Computed values

## NiO (space group Fm-3m), +1.6% equibiaxial strain in (001)
rigid-ion Morse (force field) results
remark: not the ground state; without LO-TO splitting
maximum zone-center phonon frequency (no LO-TO splitting): 396 cm⁻¹
observed: NiO (Fm-3m): highest zone-centre phonon = 399 cm⁻¹ (at room temperature, by infrared reflectivity, on a single crystal)

## CMn₆N₂ (space group P-31m)
PET-OMat-S (machine-learned potential) results
remark: without LO-TO splitting
maximum zone-center phonon frequency (no LO-TO splitting): 599 cm⁻¹

## KNbO₄Rb₂ (space group I-42m)
SevenNet-0+D3(BJ) (machine-learned potential) results
remark: without LO-TO splitting
maximum zone-center phonon frequency (no LO-TO splitting): 788 cm⁻¹

## GeRu₃Si₂Ti₃ (space group P-62m)
SevenNet-0 (machine-learned potential) results
remark: without LO-TO splitting
maximum zone-center phonon frequency (no LO-TO splitting): 355 cm⁻¹

## NiRhAl2 (space group Fm-3m)
GAM results
remark: without LO-TO splitting
maximum zone-center phonon frequency (no LO-TO splitting): 341 cm⁻¹

## Pb₄SeTe₄Zn (space group Imm2)
PET-OMat-S (machine-learned potential) results
remark: without LO-TO splitting
maximum zone-center phonon frequency (no LO-TO splitting): 150 cm⁻¹

## VNiGe (space group P-62m)
SevenNet-l3i5 (machine-learned potential) results
remark: without LO-TO splitting
maximum zone-center phonon frequency (no LO-TO splitting): 295 cm⁻¹

## As₃AuO₈ (space group C2/m)
DFT (PBEsol) results
remark: without LO-TO splitting
maximum zone-center phonon frequency (no LO-TO splitting): 889 cm⁻¹